We ran ΔSCF r2SCAN with Berry-phase dipoles on the neutral OV center in 3C-SiC with two Ge cap atoms under (+1.5, +1.5, −1.5)% strain and found that its linear Stark dipole along the z axis is -0.425 D.
We ran a learned potential, on slabs that it relaxed and DFT didn't on As2LaLi3 (P-3m1) (face: (0 0 1)) and found that its Wulff-averaged surface energy from slabs optimized by a machine learning interatomic potential without DFT relaxation is 0.73 J/m^2, its area fraction of the dominant facet family in the Wulff shape (MLIP-relaxed slabs, no DFT relaxation) is 75 %, its flatness of the Wulff construction from slabs optimized with a machine-learned interatomic potential and not with DFT is 1.2, its elongation of the Wulff construction from slabs optimized with a machine learning interatomic potential but not with DFT is 1, its equilibrium morphology sphericity (slabs optimised by ML potential, not by DFT) is 0.85 and its area fraction of {001} facets in the Wulff shape (MLIP-relaxed slabs, no DFT relaxation) is 21 %.
We ran r²SCAN on Zr3Cu4Si2 (P-62m) and found that its net spin moment is 0.00 μB/atom.
When Pd4Tl (I4/m) is calculated with r²SCAN, the D_calc is 12.94 g/cm3, the energy relative to the most stable decomposition products is -2 meV/atom, the cohesive energy is 3.90 eV atom⁻¹ and the density of states at the Fermi level is 0.40 per eV per atom.
When F14PbSb2 (P-1) is calculated with r2SCAN+rVV10, the mean atomic volume is 15.9 Å³/atom.
We ran r²SCAN on MgPdSn (Pnma) and found that its mean atomic volume is 19.6 Å³/atom.
We ran VASP (PBEsol) on sodium-doped SnS with a dopant concentration of 10^19.95 cm⁻³, annealed at 350 °C after growth at 700 °C, an anion share of 1 and a hydrogen partial pressure of 10^−4 bar (remark: hydrogen from H2 or its compound with the anion, whichever gives it the lower chemical potential; in holes, at the solubility limit) and found that its log10 of the maximum achievable doping in cm⁻³ is 20.74.
When the (11-21) surface plane of InLaPt (P-62m) is calculated with RPBE, the energy of adsorption of OH (GGA-RPBE) is -1.41 eV.
When HfO2: monoclinic HfO2 with 1 C, 1 F and 3 H added, and 1 O removed, structure bb65e8 is calculated with our DFT code (PBEsol), the energy relative to the starting structure is -2.73 eV.
When Cl6Na3Tb (Pca21) is calculated with r²SCAN, the mean atomic volume is 26.0 Å³/atom.
We ran LDA on Cr4Ge3Ti (I4/mcm) and found that its D_calc is 7.89 g/cm3 and its density of states at the Fermi level is 0.80 per eV per atom.
When Ca2Se4Si (Pnma) is calculated with r²SCAN, the net spin moment is 0.00 μB/atom.
We ran r2SCAN+rVV10 on the (100) surface plane of half-Heusler FeNbSb (no spin) and found that its surface energy γ is 2.68 J/m^2.
When the (0001) surface plane of Bi2CaO6 (P-31m) is calculated with band alignment in G0W0 (on r2SCAN's bands), the G0W0 ionization potential of the most stable surface is 7.40 eV and the E_vac − E_CBM (G_0W_0) is 4.47 eV.
We ran r²SCAN on the (21-30) surface of Hf3Nb2Ga3 (P63/mcm) and found that its surface energy γ is 2.35 J/m^2.
In the lab, SbY (Fm-3m) shows a volume of 29.28 Å³/atom (diffraction). We ran GGA-PBE on B1 SbY and found that its mean atomic volume is 29.9 Å³/atom.